{"formula": "SnGe4Se4Te", "sg": "R3m", "xc": "rev-vdW-DF2", "volume [Å³ per atom]": 25}
{"formula": "Ba2ScBiN6", "sg": "P4/mmm", "case": "+2.4% uniaxial strain parallel to [110]", "xc": "r2SCAN meta-GGA", "volume [Å³ per atom]": 16}
{"formula": "Cu2ZrS3", "sg": "P21/m", "xc": "DFT-LDA", "remark": "doubtful: it relaxed to a cell whose proportions differ from the given one's by over 8%", "volume [Å³ per atom]": 17}
{"formula": "TaAl3", "sg": "Fm-3m", "lab value": "TaAl3 (I4/mmm): volume = 15.75 Å³/atom (293 K, diffraction)", "xc": "PBEsol+SOC", "volume [Å³ per atom]": 16}
{"formula": "Nb4Al3", "sg": "I4/mmm", "xc": "DFT (PBEsol)", "volume [Å³ per atom]": 17}
{"formula": "Ni3GeSe4", "sg": "Amm2", "xc": "DFT (PBEsol)", "volume [Å³ per atom]": 19}
{"formula": "Na2ScTiO4", "sg": "P2/m", "case": "ε_biax = +1.6% in the (001) plane", "xc": "DFT (PBEsol)", "volume [Å³ per atom]": 11}
{"formula": "GaAl5P4As2", "sg": "Cm", "case": "ε_biax = +2% in the (001) plane", "xc": "GFN1-xTB (tight binding)", "volume [Å³ per atom]": 22}